Calculated properties

KS (P63/mmc), started as wurtzite | PET-OMat-S (machine-learned potential) | volume per atom 42.9 Å^3/atom
Ta2MoGe2Si4 (C2) | PBEsol | volume per atom 14.5 Å^3/atom
IrPt2PdSi4 (Pm) | r2SCAN | volume per atom 14.8 Å^3/atom
Zn$_{2}$N (P4$_{2}$/mnm) | PET-OMat-S (machine-learned potential) | volume per atom 13.1 Å^3/atom
Rb$_{2}$MnBr$_{4}$ (Fmmm), uniaxial strain ε = -1% along [001] | PBEsol | volume per atom 32.9 Å^3/atom
L12 TiAl3 (Pm-3m), +1.5% biaxial strain in the (001) plane | MACE-MPA-0 (machine-learned potential) | volume per atom 15.8 Å^3/atom
Ag$_{2}$InSeS$_{2}$ (Cc), under biaxial strain of +3% in the (001) plane | MACE-MPA-0 (machine-learned potential) | volume per atom 26.5 Å^3/atom
Si$_{2}$GeC$_{3}$ (Cm), under biaxial strain of +0.8% in the (100) plane | PBEsol | volume per atom 11.1 Å^3/atom
Mn2NiPd (P4/nmm) | PET-OMat-S (machine-learned potential) (remark: not the ground state) | volume per atom 13.2 Å^3/atom
Nb$_{2}$MoIr (P4/mmm) | PET-MAD-S 1.6 (machine-learned potential) | volume per atom 16.5 Å^3/atom
AgCd2AlSe4 (P1), P1 order with 58% unlike pairs | PET-OMat-S (machine-learned potential) | volume per atom 27.6 Å^3/atom
W$_{3}$Ta$_{2}$NbAl$_{2}$ (Pm) | PET-OMat-S (machine-learned potential) | volume per atom 16.6 Å^3/atom
D022 niobium trialuminide, under biaxial strain of -1% in the (110) plane | HISS | volume per atom 15.3 Å^3/atom
SiSe2 (C2221) | PBEsol+D3(BJ) | volume per atom 26.0 Å^3/atom [observed: SiSe2 (Ibam): volume = 28.25 Å³/atom (diffraction)]
SmSnO (P4/nmm) | HSE06 | volume per atom 21.5 Å^3/atom
AgCu2Cl4 (P-42m), at 2 GPa | PET-MAD-S 1.6 (machine-learned potential) | volume per atom 21.8 Å^3/atom
GeSiC (I$\bar{4}$m2) | MACE-MPA-0 (machine-learned potential) (remark: doubtful: it relaxed to a cell whose proportions differ from the given one's by over 8%) | volume per atom 14.1 Å^3/atom
BeCu$_{2}$GeSe$_{4}$ (Ama2) | PBEsol | volume per atom 20.3 Å^3/atom
Cu3Au-type PtNi$_{3}$ | WC | volume per atom 11.7 Å^3/atom
Ta$_{3}$RhFe$_{2}$Al$_{3}$ (P$\bar{6}$2m) | r2SCAN | volume per atom 14.6 Å^3/atom
potassium zirconium fluoride (K$_{2}$ZrF$_{6}$) (P$\bar{6}$2m) | PET-OMat-S (machine-learned potential) | volume per atom 14.5 Å^3/atom [observed: K2ZrF6 (Cmcm): volume = 14.46 Å³/atom (diffraction)]
KScHf$_{2}$O$_{6}$ (P4/mmm), at 6 GPa | MACE-MPA-0 (machine-learned potential) | volume per atom 13.0 Å^3/atom
Ag$_{3}$AuSb$_{4}$Te$_{4}$ (P1), P1 atomic arrangement | PET-OMat-S (machine-learned potential) | volume per atom 29.3 Å^3/atom
L12 TaIr3 (Pm-3m) | r2SCAN | volume per atom 14.8 Å^3/atom [observed: volume = 14.67 Å³/atom (diffraction)]